DFT results

As1 Ni7 (Fm-3m) | r²SCAN | V/N 10.9 Å³ per atom
SrNiF4 (Cmc21) | r2SCAN+U | V/N 13.4 Å³ per atom
Cs1 Np1 O6 U1 (Imma) | r2SCAN+U | V/N 19.4 Å³ per atom
Ba1 Cu1 Ir2 (R3m) | r²SCAN | V/N 22.9 Å³ per atom
Cr2 Na3 Pu1 S6 (C2/m) | r²SCAN | V/N 19.8 Å³ per atom
H6 La1 Na1 Ni1 (P3m1) | r²SCAN | V/N 9.8 Å³ per atom
Ge2 Ir1 Rh1 (Pmn21) | r²SCAN | V/N 15.4 Å³ per atom
Ge1 Pt1 (P63/mmc) | r²SCAN | V/N 17.1 Å³ per atom [experiment: Ge1 Pt1 (Pnma): volume 16.14 Å³/atom (diffraction)]
Pd3 Se8 Ta2 (Pbam) | r²SCAN | V/N 23.5 Å³ per atom
Sr2RhPd3In4 (P-4m2) | r²SCAN | V/N 23.1 Å³ per atom
Cu1 F5 Pd1 Rb1 (Imma) | r²SCAN | V/N 15.5 Å³ per atom [experiment: Cu1 F5 Pd1 Rb1 (Pnma): volume 16.70 Å³/atom (diffraction)]
Ca3 In1 Pt3 (Cmcm) | r²SCAN | V/N 22.9 Å³ per atom
C10H16Ag2I4N4 (P-1) | r2SCAN+rVV10 | V/N 13.2 Å³ per atom [experiment: volume 13.15 Å³/atom (293 K, diffraction)]
Cl6 Cu2 K2 Rb1 (C2/m) | r2SCAN+rVV10 | V/N 28.9 Å³ per atom
ordered AgGa2.5Al2.5 (C2/m) | r²SCAN | V/N 17.4 Å³ per atom
C10H18N4O3 (Cmcm) | r2SCAN+rVV10 | V/N 8.0 Å³ per atom